Computed values

| Formula | Space group | System | experiment | Functional | Remark | Result |
|---|---|---|---|---|---|---|
| polar orthorhombic (Pca21) HfO2 with Sc on 6.25% of the cation sites and Ta on 6.25% of the cation sites | - | cell and ions relaxed to zero stress, single Hf28Sc2Ta2O64 SQS cell | - | HSE06 | not checked against measurements | unit-cell parameter a 5.237 Å; unit-cell edge b 5.021 Å; c 5.052 Å |
| polar o-ZrO2 with 3.12% of the cations replaced by Ca and 1.56% of the O sites left vacant as compensation | - | (111) thin film under -3% biaxial strain, one quasirandom Zr31CaO63 supercell | - | r²SCAN+rVV10 | not checked against measurements | unit-cell parameter a 5.206 Å; unit-cell edge b 5.018 Å; c 5.058 Å |
| CsTe2O6 | Fd-3m | - | a = 10.321 Å (233 K, diffraction) | r2SCAN | - | a-axis lattice constant 10.445 Å |
| tetragonal Pt8Ti | I4/mmm | - | a = 8.312, c = 3.897 Å (diffraction) | r2SCAN | - | a-axis lattice constant 8.355 Å; lattice constant c 3.909 Å |
| w-ZnO | - | 0% biaxial strain in the (0001) plane of the film | - | PBEsol | not checked against measurements | unit-cell parameter a 3.229 Å; c 5.214 Å |
| SrTiO3 (perovskite, 4 f.u. cell, 1 Zr in place of Ti) | - | (001)-oriented film fully strained on SrRuO3, P1 symmetry, pseudocubic axes a ≤ b | - | LDA | not checked against measurements; functionals give different space groups; for one orientation of the dopants | cell parameter a 3.864 Å; cell parameter along the b axis 3.864 Å; lattice constant c 3.976 Å; V per formula unit 59.36 Å^3; avg. ∠M–X–M (X = anion linking MX₆ octahedra) 167.7 degrees |
| cubic Ge | Fd-3m | hydrostatic stress fixed at σh = 2 GPa, tensile | - | RPBE | - | a-axis lattice constant 5.899 Å |
| Pca2_1 Hf0.5Zr0.5O2:(Gd,Ti) with 6.25% Gd and 3.12% Ti on the cation sublattice and 1.56% charge-compensating V_O on the O sublattice | - | cell and ions relaxed to zero stress, single Zr15Hf14Gd2TiO63 SQS cell | - | r2SCAN | not checked against measurements | unit-cell parameter a 5.268 Å; unit-cell edge b 5.080 Å; c 5.108 Å |
| orthorhombic Ga13Nb5 | Cmmm | lattice parameters ordered b > a > c | a = 3.778, b = 40.335, c = 3.778 Å (diffraction, on the paper's own axes) | r2SCAN | - | a-axis lattice constant 3.768 Å; unit-cell edge length b 40.385 Å; lattice constant c 3.758 Å |
| YAu | Cmcm | axes a < c < b | - | PBEsol | - | a-axis lattice constant 3.690 Å; unit-cell edge length b 10.854 Å; lattice constant c 4.605 Å |
| hexagonal Al3Ga2Ba3 | P63/mmc | - | - | r2SCAN | - | a-axis lattice constant 5.921 Å; lattice constant c 14.843 Å |
| wurtzite-structure GaN containing 8.33 at.% beryllium and 8.33 at.% titanium relative to total cations | - | cell and ions relaxed to zero stress, single Ga40Be4Ti4N48 SQS cell | - | r²SCAN+rVV10 | not checked against measurements | unit-cell parameter a 3.162 Å; c 5.122 Å |
| rock salt Al0.67Sc0.33N with Ga on 33.3% of the cation sites | - | stress-free, one quasi-random Sc16Al16Ga16N48 cell | - | r2SCAN | - | unit-cell parameter a 4.272 Å |
| orthorhombic Sn2La | Cmmm | lattice constants a < c < b | - | r2SCAN | - | a-axis lattice constant 4.516 Å; unit-cell edge length b 16.950 Å; lattice constant c 4.661 Å |
| Mo6SnS8 Chevrel phase | - | - | - | r2SCAN | - | a (hexagonal axes) 9.265 Å; hexagonal lattice constant c 11.416 Å |
| polar orthorhombic (Pca21) ZrO2 with Gd on 3.12% of the cation sites and Nb on 3.12% of the cation sites | - | stress-free, one quasi-random Zr30GdNbO64 cell | - | r2SCAN | not checked against measurements | unit-cell parameter a 5.294 Å; unit-cell edge b 5.079 Å; c 5.105 Å |
| lanthanum-doped wurtzite AlN (8.33% of cation sites) | - | (0001) thin film under -2% biaxial strain, one quasirandom Al44La4N48 supercell | - | r²SCAN+rVV10 | not checked against measurements | unit-cell parameter a 3.116 Å; c 5.139 Å |
| rutile TiO2 with 1 Ba for Ti and 1 O vacancy in 8 formula units | - | lowest arrangement found, stress-free, space group Cm, the ideal rutile cell's axes a ≤ b | - | PBEsol | not checked against measurements; the rutile cell is partly reconstructed | cell parameter a 5.049 Å; cell parameter along the b axis 5.049 Å; lattice constant c 2.979 Å; V per formula unit 37.02 Å^3; maximum lattice angle deviation from 90° 12.6 degrees |
| cubic zinc-blende AlN with 25% of the cations substituted by B | - | cell and ions relaxed to zero stress, single Al36B12N48 SQS cell | - | LDA | not checked against measurements | unit-cell parameter a 4.160 Å |
| anatase TiO2 co-doped with 1 Be and 2 Ta on Ti sites per 8 formula units | - | most favorable arrangement found, P1 symmetry, no external stress, a ≤ b in the ideal anatase frame | - | PBEsol | not checked against measurements | cell parameter a 3.774 Å; cell parameter along the b axis 3.809 Å; lattice constant c 9.689 Å; V per formula unit 34.82 Å^3; maximum lattice angle deviation from 90° 1.0 degrees |
| wurtzite-structure GaN containing 2.08 at.% lithium and 4.17 at.% hafnium relative to total cations | - | cell and ions relaxed to zero stress, single Ga45Hf2LiN48 SQS cell | - | HSE06 | not checked against measurements | unit-cell parameter a 3.204 Å; c 5.187 Å |
| Al0.75Sc0.25N with 8.33% cation-site B doping in the layered-hexagonal (h-BN-type) phase, layers held planar | - | wz (0001) in-plane lattice, ε∥ = -3%, 1 SQS, Al32Sc12B4N48 | - | r²SCAN+rVV10 | not checked against measurements | unit-cell parameter a 3.110 Å; c 4.781 Å |
| Hf0.5Zr0.5O2 (Pca2₁) doped with Ce at 12.5% of the cation sublattice | - | (111) thin film under -2% biaxial strain, one quasirandom Hf14Zr14Ce4O64 supercell | - | r²SCAN+rVV10 | not checked against measurements | unit-cell parameter a 5.235 Å; unit-cell edge b 5.065 Å; c 5.104 Å |
| AlN in the wurtzite structure with 2.08% of its cations and 2.08% of its nitrogen atoms removed to form compensating vacancies | - | Al47N47 cell at its equilibrium lattice parameters | - | r2SCAN | - | unit-cell parameter a 3.119 Å; c 4.985 Å |
| CaRh2B2 | Fddd | axes a < b < c | a = 5.832, b = 9.24, c = 10.606 Å (diffraction, on the paper's own axes) | r2SCAN | - | a-axis lattice constant 5.934 Å; unit-cell edge length b 9.219 Å; lattice constant c 10.501 Å |
| Zn-Ti co-doped h-BN-like AlN (4.17% Zn, 4.17% Ti of cation sites), constrained to be planar | - | cell and ions relaxed to zero stress, single Al44Zn2Ti2N48 SQS cell | - | LDA | not checked against measurements | unit-cell parameter a 3.287 Å; c 4.130 Å |
| magnesium-doped wurtzite ZnO (33.3% of cation sites) | - | (0001) thin film under -3% biaxial strain, one quasirandom Zn32Mg16O48 supercell | - | r2SCAN | not checked against measurements | unit-cell parameter a 3.150 Å; c 5.326 Å |
| Sc-doped SrHfO3 perovskite with 1 Sc on Hf sites and 1 interstitial hydrogen per 8 f.u. | - | most stable configuration found, fully relaxed, P1 symmetry, pseudocubic a ≤ b ≤ c | - | r²SCAN+rVV10 | not checked against measurements | cell parameter a 4.067 Å; cell parameter along the b axis 4.084 Å; lattice constant c 4.089 Å; V per formula unit 67.90 Å^3; avg. ∠M–X–M (X = anion linking MX₆ octahedra) 156.9 degrees; maximum lattice angle deviation from 90° 0.4 degrees |
| polar orthorhombic ZrO2 containing Si on 6.25% of cation sites and uncompensated V_O on 3.12% of O sites | - | cell and ions relaxed to zero stress, single Zr30Si2O62 SQS cell | - | HSE06 | not checked against measurements | unit-cell parameter a 5.269 Å; unit-cell edge b 5.036 Å; c 5.048 Å |
| wurtzite AlN with Zn on 16.7% of the cation sites and V on 8.33% of the cation sites | - | stress-free, one quasi-random Al36Zn8V4N48 cell | - | r2SCAN | not checked against measurements | unit-cell parameter a 3.138 Å; c 5.032 Å |
| rock salt GaN with Y on 25% of the cation sites | - | stress-free, one quasi-random Ga36Y12N48 cell | - | r²SCAN+rVV10 | not checked against measurements | unit-cell parameter a 4.466 Å |
| hexagonal PtLi | P-6m2 | - | a = 2.728, c = 4.226 Å (diffraction) | PBEsol | - | a-axis lattice constant 2.7194 Å; lattice constant c 4.2039 Å |